| Compound | Symmetry | Case | measured | Theory | Remark | Result |
|---|---|---|---|---|---|---|
| Ti2SnN | P63/mmc | - | - | DFT-r2SCAN | - | modulus of rigidity 80 GPa; Young's modulus 202 GPa |
| BaIn2O4 | #62 | - | BaIn2O4 (monoclinic, P21/c): band gap 2.8 eV (powder, diffuse reflectance) | DFT-r2SCAN | - | computed Eg 2.50 eV |
| Ca3Al2Ge3O12 | #230 | (1 1 0)-oriented surface | - | DFT-r2SCAN | - | valence band maximum below the vacuum level 6.06 eV |
| CsSm2AsS2 | P-3m1 | - | - | r2SCAN+rVV10 | - | mass per unit volume 5.50 g cm⁻³; ΔE vs. competing phases 9 meV/atom |
| Ba2Au2Ge | #71 | - | - | DFT-r2SCAN | - | mass per unit volume 8.66 g cm⁻³; ΔE vs. competing phases 97 meV/atom; cohesive energy per atom 3.64 eV/atom; electronic density of states at the Fermi level N(EF) 0.22 per eV per atom |
| Li3Ag14IBr18 | #8 | - | - | r2SCAN+D4 | - | magnetic moment 0.00 μ_B/atom |
| GdAlO3 perovskite | #62 | - | ordered moment 6.1 μB (for Gd, below 0.83 of the Néel temperature, neutron diffraction) | DFT-r2SCAN | - | maximum magnetic moment on an individual atom 6.87 μB; magnetisation μ0M 0.00 T; E(lowest non-FM order) − E(FM) -2 meV per magnetic atom |
| SrCaO2 | #141 | - | - | DFT-r2SCAN | - | mass per unit volume 4.27 g cm⁻³; ΔE vs. competing phases 35 meV/atom; cohesive energy per atom 5.45 eV/atom |
| NaGaTe2 | #122 | - | - | r2SCAN+rVV10 | - | mass per unit volume 4.39 g cm⁻³; ΔE vs. competing phases 19 meV/atom; cohesive energy per atom 2.98 eV/atom |
| Hf2Ta6B6C5 | #187 | - | - | DFT-r2SCAN | - | V/N 10.5 Å^3/atom |
| AgHgTeI | #51 | - | - | HSE06+D3 | - | formation enthalpy -0.21 eV/atom |
| Ni3Al2Sb2 | R-3m | - | - | DFT-PBEsol | - | formation enthalpy -0.42 eV/atom |
| MnCo2Ir6 | #63 | - | - | DFT-r2SCAN | - | bulk modulus B 281 GPa |
| Ca3Zr2O7 | #36 | - | - | G0W0 with spin-orbit coupling | - | computed Eg 6.34 eV |
| SrTh2Zr6N9 | #12 | - | - | DFT-r2SCAN | - | bulk modulus B 215 GPa |
| LuPaO4 | #141 | - | - | DFT-r2SCAN | - | modulus of rigidity 91 GPa; Young's modulus 238 GPa |
| Ir3Cu3Ga8 | Pm-3m | - | - | DFT-r2SCAN | - | mass per unit volume 10.45 g cm⁻³; ΔE vs. competing phases 202 meV/atom; cohesive energy per atom 4.14 eV/atom; electronic density of states at the Fermi level N(EF) 0.44 per eV per atom |
| Ba2PbZrO6 | #148 | - | - | DFT-r2SCAN | - | V/N 15.2 Å^3/atom |
| Zr3Au4Sn4 | #215 | - | - | DFT-HSE06 | - | computed min. direct gap 0.97 eV; computed band gap with SOC 0.65 eV |
| Cu3Ni2SbO6 | C2/m | - | - | r2SCAN+U | - | mass per unit volume 6.24 g cm⁻³; ΔE vs. competing phases -32 meV/atom |
| CdZnBe3S5 | #4 | phosphorus-on-sulfur substitution (P(S)) | - | the study of a defect (r2SCAN+rVV10, against HSE06's band edges, with one trapped carrier's self-interaction removed) | - | mid-gap defect formation energy in the most favourable chemical-potential limit 0.77 eV |
| TaWFeCoGeSi | #1 | (1 1 0)-oriented surface, non-spin-polarized | - | DFT-r2SCAN | may be polar | specific surface energy 2.97 J/m² |
| Y(NH2)3 | #148 | - | - | an estimate of Ce³⁺'s light (r2SCAN+U ΔSCF and a learned potential's force constants) | - | estimated ΔE_Stokes(Ce³⁺) 0.44 eV; estimated bandwidth of each component of the Ce³⁺ emission doublet at room temperature 276 meV |
| W4Ni5Pt3 | P2 | - | - | DFT-r2SCAN | - | mass per unit volume 16.70 g cm⁻³; ΔE vs. competing phases 32 meV/atom; cohesive energy per atom 6.17 eV/atom; electronic density of states at the Fermi level N(EF) 0.57 per eV per atom |